DFT results

Task: estimate the DFT (LDA) result for Al6Ga in C2/m.
Answer: atomic volume 15.8 A^3/atom

Task: estimate the DFT-PBEsol result for GeHfN4Si in P21/m.
Answer: atomic volume 12.8 A^3/atom

Task: estimate the PET-OMat-S+D3(BJ) (machine-learned potential) result for CdHg2Te3 in Imm2.
Answer: atomic volume 35.0 A^3/atom

Q: What does DFT-PBE give for NbVAs4 in Cm?
A: The atomic volume is 17.4 A^3/atom.

Q: What does DFT-PBE give for AgLi in R-3m?
A: The atomic volume is 16.0 A^3/atom.
Experiment gives AgLi (Pm-3m) a volume of 15.90 Å³/atom (diffraction).

Task: estimate the DFT-PBE result for FeB-type manganese monoboride in Pnma.
Answer: atomic volume 8.4 A^3/atom
Experimentally, it has a volume of 8.58 Å³/atom (diffraction).

Task: estimate the GFN1-xTB (tight binding) result for Al5As3InP3 in Cm.
Answer: atomic volume 22.2 A^3/atom

Q: What does DFT-PBE give for O5Ti4 in I4/m?
A: The atomic volume is 10.2 A^3/atom.

Q: What does DFT-r2SCAN give for OS5W2 in I4/mmm?
A: The atomic volume is 22.9 A^3/atom.

Q: What does PET-MAD-S 1.6 (machine-learned potential) give for AlAsGaSb in I212121?
A: The atomic volume is 25.9 A^3/atom.

Task: estimate the rev-vdW-DF2 result for Sc2Ge2S5 in P-3m1.
Answer: atomic volume 20.7 A^3/atom

Q: What does DFT-PBEsol give for PdPtGe2 in Pmn21?
A: The atomic volume is 16.0 A^3/atom.

Q: What does PET-OMat-S (machine-learned potential) give for SiSn in Ama2?
A: The atomic volume is 27.9 A^3/atom.

Task: estimate the DFT-r2SCAN result for HfO4Sn in P21/c.
Answer: atomic volume 12.3 A^3/atom

Task: estimate the SevenNet-l3i5 (machine-learned potential) result for monoclinic ClKO3 in P21/m.
Answer: atomic volume 18.7 A^3/atom
Measurements on it find a volume of 17.05 Å³/atom (diffraction).

Task: estimate the PBE+D3 result for Cd2PI in R3m.
Answer: atomic volume 31.5 A^3/atom

Task: estimate the PBE+D3 result for GaInSSe in P3m1.
Answer: atomic volume 25.8 A^3/atom

Q: What does PET-OMat-S+D3(BJ) (machine-learned potential) give for LaNaTe2 in R-3m?
A: The atomic volume is 33.0 A^3/atom.

Task: estimate the rigid-ion Morse (force field) result for clinopyroxene magnesium metagermanate in C2/c.
Answer: atomic volume 11.6 A^3/atom
When MgGeO3 (C2/c) is measured, the volume is 10.88 Å³/atom (293 K, diffraction).

Task: estimate the DFT-PBE result for Al5Ti in P-62m.
Answer: atomic volume 16.5 A^3/atom

Q: What does DFT-PBEsol give for CoHfNiSi2 in I-4m2?
A: The atomic volume is 13.1 A^3/atom.

Q: What does MACE-MPA-0 (machine-learned potential) give for Ge2NPO in Cc?
A: The atomic volume is 17.1 A^3/atom.

Q: What does DFT-r2SCAN give for zinc-blende GaAs in F-43m?
A: The atomic volume is 22.8 A^3/atom.
In the lab, it shows a volume of 22.59 Å³/atom (diffraction).

Q: What does CHGNet 0.3.0 (machine-learned potential) give for AlIn2P3 in P-3m1?
A: The atomic volume is 19.9 A^3/atom.

Task: estimate the rev-vdW-DF2 result for orthorhombic germanium(II) sulfide.
Answer: atomic volume 20.9 A^3/atom
When it is measured, the volume is 20.48 Å³/atom (diffraction).

Q: What does DFT-PBE give for HfN2Zr in P4/mmm?
A: The atomic volume is 11.9 A^3/atom.

Q: What does SevenNet-l3i5 (machine-learned potential) give for LaPt5 in P6/mmm?
A: The atomic volume is 19.1 A^3/atom.
When LaPt5 (P6/mmm) is measured, the volume is 18.42 Å³/atom (diffraction).

Q: What does DFT-PBE give for SiVZr in P4/nmm?
A: The atomic volume is 16.4 A^3/atom.
In experiments on it, the volume is 16.41 Å³/atom (diffraction).

Q: What does DFT-PBEsol give for Al5As5InP in Pm?
A: The atomic volume is 23.3 A^3/atom.

Task: estimate the DFT-PBEsol result for PbGeC2 in P3m1.
Answer: atomic volume 14.8 A^3/atom

Task: estimate the PET-OMat-S (machine-learned potential) result for CaSiGe in P3m1.
Answer: atomic volume 22.5 A^3/atom

Q: What does DFT-PBEsol give for YB2C2 in P4/mbm?
A: The atomic volume is 10.0 A^3/atom.